Computed values

Q: What does vdW-DF3-opt2 give for Mn5Si3-type Zr5Si3?
A: The average volume per atom is 19.0 Å³/atom.
As measured, Zr5Si3 (P63/mcm) has a volume of 18.71 Å³/atom (diffraction).

Q: What does PBEsol give for orthorhombic Eu1 F3 [Pnma]?
A: The average volume per atom is 12.6 Å³/atom.
Experimentally, it has a volume of 12.74 Å³/atom (diffraction).

Task: estimate the r2SCAN result for rhombohedral CuSiO3·H2O [R-3].
Answer: lattice constant a 14.580 angstrom and c-axis length 7.756 angstrom
In the lab, it shows a = 14.61, c = 7.8 Å (dioptase (phenacite type)).

Task: estimate the r²SCAN+rVV10 result for tetragonal Ge2 Mn1 Na2 Se6 [I4/mcm].
Answer: cohesion energy 3.47 eV/atom

Task: estimate the LDA result for trigonal Eu1 Mg2 Sb2 [P-3m1].
Answer: Eu spin moment 6.81 μB

Task: estimate the B3LYP result for antifluorite K2S.
Answer: average volume per atom 35.1 Å³/atom
When K2S (Fm-3m) is measured, the volume is 33.65 Å³/atom (diffraction).

Task: estimate the SCAN result for Pb3Bi2S6 [Cmcm].
Answer: average volume per atom 26.1 Å³/atom
In the lab, it shows a volume of 25.89 Å³/atom (diffraction).

Q: What does HSE06 give for cubic CsSnCl3?
A: The theoretical band gap Eg is 1.44 eV.
As measured, it has a band gap of 2.83 eV (cubic perovskite, powder, 300 K, UV-visible diffuse reflectance).

Task: estimate the vdW-DF2, Reuss's bound, as under hydrostatic pressure result for α-As2Te3.
Answer: compression modulus 16 GPa
As measured, As2Te3 (C2/m) has a bulk modulus of 24 GPa (powder, high-pressure X-ray diffraction).

Task: estimate the HSE06 with spin-orbit coupling result for α-FeP4 [P21/c] (on the r2SCAN structure).
Answer: theoretical smallest direct band-gap energy Eg,dir 2.14 eV
As measured, it has a band gap of 0.32 eV (monoclinic, 300 K, thermal gap, twice the resistivity activation energy, resistivity vs temperature).

Q: What does r²SCAN0 give for Ba-I?
A: The G_iso is 5.52 GPa, the polycrystalline elastic modulus E is 13.7 GPa, the effective isotropic Poisson ratio is 0.244, the c11 is 12.0 GPa, the c12 is 7.4 GPa and the c13 is 7.4 GPa.
In the lab, it shows a shear modulus of 4.8 GPa, a Young's modulus of 12.8 GPa (bcc, 300 K, annealed), a Poisson's ratio of 0.28 (bcc, polycrystal, derived from measured elastic moduli), a C11 of 12.6 GPa (single crystal) and a C12 of 8 GPa (single crystal).

Task: estimate the LDA result for delta-MoN [P63mc].
Answer: Mo spin moment 0.00 μB

Task: estimate the vdW-DF-cx result for zircon-type LuVO4 [I41/amd] (remark: without LO-TO splitting).
Answer: highest-frequency Γ mode without LO–TO splitting 904 1/cm
Experiment gives it a highest zone-centre phonon of 899 cm⁻¹ (Raman).

Task: estimate the MS2 result for rock-salt TmAs [Fm-3m].
Answer: average volume per atom 22.9 Å³/atom
Experiment gives it a volume of 23.28 Å³/atom (diffraction).

Q: What does revPBE give for orthorhombic Cu3 Sb1 Se3 [Pnma]?
A: The lattice constant a is 8.164 angstrom, the cell parameter along the b axis is 10.719 angstrom and the c-axis length is 7.043 angstrom.
When Cu3 Sb1 Se3 (Pnma) is measured, a = 7.987, b = 10.614, c = 6.837 Å (diffraction, on the paper's own axes).

Q: What does G₀W₀@HSE06 give for monoclinic Cd1 P4 [P21/c] (structure from r2SCAN relaxation)?
A: The theoretical band gap Eg is 1.18 eV.
Experimentally, it has an optical gap of 1.0 eV (monoclinic, polycrystal, 300 K, optical absorption edge).